First-principles data

TASK predicts that tetragonal Cl1 Mo1 Na3 O4 (P4/nmm, No. 129) (on the r2SCAN structure) has a calculated minimum vertical gap between the valence and conduction bands of 5.35 eV. HSE06+D3 predicts that rhombohedral beryllium silicate (R3̄, No. 148) has a calculated minimum vertical gap between the valence and conduction bands of 8.07 eV. When Be2SiO4 (R-3) is measured, the band gap is 8.5 eV (single crystal, 300 K, estimate from VUV reflection and luminescence excitation spectra). HSE06 gives monoclinic Cu3 K1 S2 (C2/m, No. 12) a calculated minimum vertical gap between the valence and conduction bands of 1.58 eV. In experiments on it, the band gap is 1.46 eV (powder, UV-vis absorption). B3LYP gives CdSc2S4 (Fd-3m) (on the r2SCAN structure) a calculated minimum vertical gap between the valence and conduction bands of 2.32 eV. When it is measured, the band gap is 2.3 eV (spinel). an optimally tuned hybrid with spin-orbit coupling predicts that cubic CsSnCl3 (Pm-3m) (on the r2SCAN+rVV10 structure) has a calculated minimum vertical gap between the valence and conduction bands of 1.21 eV. In the lab, it shows a band gap of 2.83 eV (cubic perovskite, powder, 300 K, UV-visible diffuse reflectance). r2SCAN0 gives FeOCl (Pmmn) (on the r2SCAN+U+rVV10 structure) a calculated minimum vertical gap between the valence and conduction bands of 4.33 eV. DD-RSH-CAM predicts that orthorhombic Ge1 Te4 Zr1 (Cmc2₁, No. 36) (on the r2SCAN+rVV10 structure) has a calculated minimum vertical gap between the valence and conduction bands of 0.78 eV. LC-ωPBE gives tetragonal P2 S8 Zn3 (P4̄n2, No. 118) (on the r2SCAN structure) a calculated minimum vertical gap between the valence and conduction bands of 8.65 eV. In the lab, P2 S8 Zn3 (P-4n2) shows a band gap of 3.12 eV (optical). LC-ωPBE gives SrCd2Sb2 (P-3m1) (on the r2SCAN+rVV10 structure) a calculated minimum vertical gap between the valence and conduction bands of 4.53 eV. HSE06+D3 predicts that fergusonite lanthanum niobate (C2/c, No. 15) has a calculated minimum vertical gap between the valence and conduction bands of 5.49 eV. In experiments on it, the band gap is 4.35 eV (monoclinic fergusonite, powder, UV-vis diffuse reflectance). HSE06 with spin-orbit coupling predicts that InAlP2 (I-42d) (on the r2SCAN structure) has a calculated minimum vertical gap between the valence and conduction bands of 2.33 eV. As measured, Al0.5In0.5P (alloy, F-43m) has a smallest direct gap of 2.69 eV (film, 5 K). r2SCAN+rVV10 predicts that chalcopyrite AgAlSe2 (I-42d) has a calculated minimum vertical gap between the valence and conduction bands of 1.77 eV. As measured, it has a band gap of 2.55 eV (chalcopyrite). RPBE gives Li2ZnSnSe4 (Pc) a calculated minimum vertical gap between the valence and conduction bands of 1.59 eV. In experiments on it, the band gap is 1.87 eV (monoclinic). DD-r2SCANH gives monoclinic hydrogen trititanate (C2/m, No. 12) (on the r2SCAN+rVV10 structure) a calculated minimum vertical gap between the valence and conduction bands of 5.77 eV. In experiments on Ti3O5(OH)2 (layered trititanate, C2/m), the band gap is 3.65 eV (nanostructure, UV-vis diffuse reflectance). HSEsol gives NbBr5 (P-1) a calculated minimum vertical gap between the valence and conduction bands of 2.64 eV. HSE06 predicts that hexagonal zinc sulfide has a calculated minimum vertical gap between the valence and conduction bands of 3.35 eV. Measurements on it find a band gap of 3.91 eV (2H, 2 K, gap at Gamma).